Formula	Symmetry	System	expt.	Functional	Remark	Computed band gap [eV]
tungsten ditelluride	-	isolated sheet, under an in-plane biaxial strain of -1.5%	-	HSE06@PBE	doubtful: the step to a band edge, which was taken from another method's bands, may not hold here	1.67
pyrochlore La2Ti2O7	Fd-3m	+3% biaxial strain in the (001) plane	unstrained La2Ti2O7 (monoclinic perovskite, P21): band gap = 3.8 eV	DFT (r2SCAN)	-	2.98
ordered Ba₀.₅Ca₀.₅GeO₃	P4/mmm	-	-	DFT (PBEsol)	doubtful: the gap is so narrow that the bands may be crossed or inverted	0.03
ordered Hf₀.₇₅Zr₀.₂₅O₂	Pmm2	under biaxial strain of -1.5% in the (010) plane	-	r²SCAN+rVV10	-	4.88
Ti5CN4	R-3m	+2% biaxial strain in the (0001) plane	-	DFT (PBE)	-	0.00
VTaSe₅	Pm	-	-	revTPSS	-	0.00
SnGeSi2O8	Pm	-	-	HSE06@PBE	-	3.93
Si₂CO₆	C222	2.5 GPa	-	HSE06@PBE	-	7.96
AuLi₂Ge	F-43m	uniaxially strained by +1.6% along [001], zero transverse strain	-	rSCAN	-	0.00
zirconium disulfide	-	isolated sheet, under an in-plane biaxial strain of +1.5%	-	DFT (PBE)	-	0.95
1T-hafnium disulfide	P-3m1	uniaxially strained by +1% along [1-100]	unstrained HfS2 (P-3m1): band gap = 2.06 eV (20 K, transmittance and thermoreflectance)	GW (G0W0@PBEsol)	-	1.69
SnSi₅	P3m1	applied [0001]–[11-20] shear of +2.4%	-	DFT (r2SCAN)	doubtful: the gap is so narrow that the bands may be crossed or inverted	0.13
Ir₂CoRuSi₈	P2/m	2.5 GPa	-	RPBE	-	0.00
SnPbSeTe	P4/mmm	under biaxial strain of +3.6% in the (001) plane	-	WC	-	0.00
ZnBa₂TeO₆	Fm-3m	-	ZnBa2TeO6 (12-layer polytype, R-3m): band gap = 3.52 eV (powder, UV-visible absorption)	HSE06@PBE	-	2.37
AuO₂F₆	P-1	+4.5% biaxial strain parallel to (001), zero out-of-plane strain	-	rev-vdW-DF2	-	0.00
Mg2AgSn2	I41/amd	+2.25% biaxial strain in the (100) plane	-	DFT (PBE)	-	0.00
KLaTi2O6	Amm2	+2% uniaxial strain along [001]	-	DFT-LDA	-	2.20
InAg₂Mg	Fm-3m	lattice parameters set to MgAg₂Cd values	-	DFT-LDA	-	0.00
sulvanite-type copper tantalum sulfide	-	-	band gap = 2.75 eV (powder, optical measurement)	GLLB-SC	-	3.16
tetragonal lead titanate	-	-	-	hybrid DFT (HSE06)	-	2.93
polar orthorhombic hafnium oxide	Pca2₁	under biaxial strain of +0.75% in the (001) plane	unstrained HfO2 (monoclinic, P21/c): band gap = 5.8 eV	DFT (PBE)	-	4.36
ordered In₀.₇₅Ga₀.₂₅Te	P3m1	under biaxial strain of +2% in the (0001) plane	-	DFT-LDA	-	0.00
ordered PbZr₀.₅Ti₀.₅O₃	R3m	under biaxial strain of -0.5% in the (0001) plane	-	HSE03	-	3.83